Simulation summary

formula  space group  system  functional  remark  result  expt.
Nb2W2S4Te3Se  -  sheet  DFT-r2SCAN  -  D(E) averaged from about 0.2 eV below to about 0.2 eV above E_F 0.589 states/eV per atom  -
Mn3AlC  Pm-3m  at 5 GPa  DFT-PBEsol  -  D(E) averaged from about 0.2 eV below to about 0.2 eV above E_F 0.731 states/eV per atom; spin polarization around the Fermi energy -39.27 %; largest single-site spin moment (m_max) 1.218 Bohr magnetons  Mn3AlC (perovskite type, Pm-3m) at ambient pressure: ordered moment = 1.25 μB (for Mn)
Al2NP  P-4m2, No. 115  +2.4% biaxial strain parallel to (110)  DFT-r2SCAN  doubtful  D(E) averaged from about 0.2 eV below to about 0.2 eV above E_F 0.050 states/eV per atom  -
MgPbPAs  R3m, No. 160  cell parameters taken from MgGePAs  revTPSS  -  D(E) averaged from about 0.2 eV below to about 0.2 eV above E_F 0.132 states/eV per atom  -
TiWGe2Si2  C2, No. 5  -  DFT (LDA)  -  D(E) averaged from about 0.2 eV below to about 0.2 eV above E_F 0.413 states/eV per atom  -
Ta2V2Se3STe4  -  sheet, on the lattice of Ta2Nb2Se3STe4  DFT-PBEsol  -  D(E) averaged from about 0.2 eV below to about 0.2 eV above E_F 0.475 states/eV per atom; spin polarization around the Fermi energy -10.37 %; largest single-site spin moment (m_max) 1.269 Bohr magnetons  -
WTiSSe3  P3m1  -  r2SCAN+rVV10  -  D(E) averaged from about 0.2 eV below to about 0.2 eV above E_F 0.138 states/eV per atom  -
body-centered cubic strontium  -  -  DFT-PBEsol  -  D(E) averaged from about 0.2 eV below to about 0.2 eV above E_F 1.140 states/eV per atom; mean Fermi speed 2.862 10⁵ m/s; polycrystalline shear modulus in the Voigt-Reuss-Hill approximation 7.05 GPa; polycrystalline Young's modulus (Hill) 17.86 GPa; energy relative to the face-centred cubic (fcc) structure 9.84 meV/atom; polycrystalline Poisson's ratio ν (Hill average) 0.266  Sr (Fm-3m): shear modulus = 6.03 GPa; Sr (fcc, Fm-3m): Young's modulus = 16 GPa, Poisson's ratio = 0.28 (polycrystal, derived from measured elastic moduli)
Ta2Nb2CN3  P-6m2, No. 187  +0.8% biaxial strain parallel to (0001)  AM05  doubtful  D(E) averaged from about 0.2 eV below to about 0.2 eV above E_F 0.387 states/eV per atom  -
bismuth tetroxide (BiO2)  P4_2/mnm, No. 136  -  LAK  -  D(E) averaged from about 0.2 eV below to about 0.2 eV above E_F 0.367 states/eV per atom  -
fluorite-type AuGa2  -  -  DFT (LDA)  -  D(E) averaged from about 0.2 eV below to about 0.2 eV above E_F 0.297 states/eV per atom; mean Fermi speed 11.64 10⁵ m/s; polycrystalline shear modulus in the Voigt-Reuss-Hill approximation 18.13 GPa; polycrystalline Young's modulus (Hill) 51.31 GPa; c11 116.2 GPa; c12 92.20 GPa  -
NiCuAl2  Imm2, No. 44  -  DFT-PBEsol  -  D(E) averaged from about 0.2 eV below to about 0.2 eV above E_F 0.379 states/eV per atom; mean Fermi speed 6.698 10⁵ m/s  -
tetratantalum hafnium pentacarbide (HfTa4C5)  C2/m, No. 12  ε_[010] = -0.8%, uniaxial  DFT-PBE  -  D(E) averaged from about 0.2 eV below to about 0.2 eV above E_F 0.268 states/eV per atom  -
AuAg2Sn  P-6m2, No. 187  -  DFT-PBE  doubtful  D(E) averaged from about 0.2 eV below to about 0.2 eV above E_F 0.312 states/eV per atom; mean Fermi speed 11.06 10⁵ m/s  -
Ni3AgCuIn  P3m1  -  DFT-PBEsol  -  D(E) averaged from about 0.2 eV below to about 0.2 eV above E_F 0.533 states/eV per atom  -
WB4  Immm  -0.75% biaxial strain in the (001) plane  LDA (VWN)  -  D(E) averaged from about 0.2 eV below to about 0.2 eV above E_F 0.085 states/eV per atom  -
NiAs-type PtSn  P63/mmc  -  DFT-r2SCAN  -  D(E) averaged from about 0.2 eV below to about 0.2 eV above E_F 0.349 states/eV per atom; mean Fermi speed 10.43 10⁵ m/s  -
W3Mo4  R3m, No. 160  -  DFT-PBEsol  -  D(E) averaged from about 0.2 eV below to about 0.2 eV above E_F 0.781 states/eV per atom  -
Ga2SbF  R-3m, No. 166  -  DFT-PBE  -  D(E) averaged from about 0.2 eV below to about 0.2 eV above E_F 0.202 states/eV per atom; mean Fermi speed 8.655 10⁵ m/s  -
ScNbVMo  Pm  -  PW91  -  D(E) averaged from about 0.2 eV below to about 0.2 eV above E_F 1.276 states/eV per atom; mean Fermi speed 2.840 10⁵ m/s  -
Ti3PtSi4  Pm, No. 6  +2% biaxial strain parallel to (001)  revTPSS  -  D(E) averaged from about 0.2 eV below to about 0.2 eV above E_F 0.660 states/eV per atom  -
ReMoS2Te2  P3m1  -  r2SCAN+rVV10  -  D(E) averaged from about 0.2 eV below to about 0.2 eV above E_F 0.479 states/eV per atom  -
NbSn3S8  -  sheet  DFT-PBEsol  -  D(E) averaged from about 0.2 eV below to about 0.2 eV above E_F 0.359 states/eV per atom  -
TiRu  P4/nmm, No. 129  cell parameters taken from TiCu  DFT-PBE  -  D(E) averaged from about 0.2 eV below to about 0.2 eV above E_F 0.807 states/eV per atom; mean Fermi speed 3.294 10⁵ m/s  -
Ru2CoNiAl4  R-3m, No. 166  -  DFT-PBEsol  -  D(E) averaged from about 0.2 eV below to about 0.2 eV above E_F 0.210 states/eV per atom  -
BaTiNi2Sb2  R3m, No. 160  ε_[0001] = +1%, uniaxial  DFT-PBE  -  D(E) averaged from about 0.2 eV below to about 0.2 eV above E_F 0.458 states/eV per atom  -
Zr2TaC3  I4/mmm, No. 139  -  WC  -  D(E) averaged from about 0.2 eV below to about 0.2 eV above E_F 0.244 states/eV per atom  -
BaMn2O3  Cmmm, No. 65  -  DFT-PBEsol  -  D(E) averaged from about 0.2 eV below to about 0.2 eV above E_F 0.365 states/eV per atom; spin polarization around the Fermi energy -29.23 %; largest single-site spin moment (m_max) 3.355 Bohr magnetons  BaMn2O3 (monoclinic low-temperature antiferromagnetic phase, C2/m): ordered moment = 4.7 μB (for Mn, neutron powder diffraction)
ordered Ba0.5Ca0.5NbO3  Fm-3m, No. 225  cell parameters taken from BaSrNb2O6  WC  -  D(E) averaged from about 0.2 eV below to about 0.2 eV above E_F 0.255 states/eV per atom  -
ZrMoN2  R-3m, No. 166  -  DFT-PBE  -  D(E) averaged from about 0.2 eV below to about 0.2 eV above E_F 0.551 states/eV per atom; mean Fermi speed 4.672 10⁵ m/s  -
CoNi3Ge2Si2  Pm  +4.5% shear strain between [001] and [010]  r2SCAN+SOC  -  D(E) averaged from about 0.2 eV below to about 0.2 eV above E_F 0.270 states/eV per atom  -
Ti3NbSi4  Pmmm  -  TPSS  -  D(E) averaged from about 0.2 eV below to about 0.2 eV above E_F 0.574 states/eV per atom  -